Computed values

PBEsol predicts that MgZn4O5 [P63mc] has a ΔEf of -1.73 eV/atom. PET-OMAD-S (machine-learned potential) predicts that MoGaAs [I4mm] has a lowest optical-branch frequency at the BZ center (negative for an imaginary mode) of 171.7 cm⁻¹. PET-OMat-S (machine-learned potential) gives FeNiB [Ima2] a cell volume per atom of 8.9 Å3/atom. PET-OMat-S (machine-learned potential) predicts that RbO4Cl [F-43m] (remark: without LO-TO splitting) has an ω_max(Γ) of 1014 cm⁻¹. PW91 predicts that TaNiAl2 [I4/mmm] has a DOS within ~0.2 eV of EF of 0.823 states/eV per atom and a mean Fermi speed of 2.668 10⁵ m/s. r2SCAN predicts that SrSc2PbO6 [P4/mmm] (at 2 GPa) has a DOS within ~0.2 eV of EF of 0.958 states/eV per atom. MACE-MPA-0 (machine-learned potential) predicts that ditantalum carbide [P-31m] has a cell volume per atom of 13.9 Å3/atom. In the lab, Ta2C (P-3m1) shows a volume of 13.77 Å³/atom (293 K, diffraction). HSE06@PBE gives a two-dimensional (2D) nanosheet of Ga4N3Cl3 (-2% uniaxial strain along a shortest lattice vector) a calculated band gap of 3.75 eV. PBE predicts that Zr2Ag [I4/mmm] (-1% uniaxial strain along [100]) has a lattice parameter c of 12.21 Å, a D_calc of 7.500 g/cm3, an average nearest-neighbour interatomic distance of 3.043 Å, a shortest bond length from Ag to its first coordination sphere of 3.043 Å, a longest Ag bond length in the first coordination shell of 3.258 Å and a ⟨ε⊥⟩ of 0.352 %. In the lab, unstrained Zr2Ag (MoSi2 type, I4/mmm) shows a = 3.246, c = 12.004 Å. PBE+D3(BJ) gives Ca2CdSb [Amm2] (remark: doubtful: it includes the strain energy of another functional's geometry) a ΔEf of -0.70 eV/atom. PBE0@PBE gives cadmium indium oxide [Fd-3m] (on the lattice of CdGa2O4) a calculated minimum direct energy gap of 3.973 eV. LDA gives TiMoS2Se2 [P3m1] a cell volume per atom of 18.4 Å3/atom.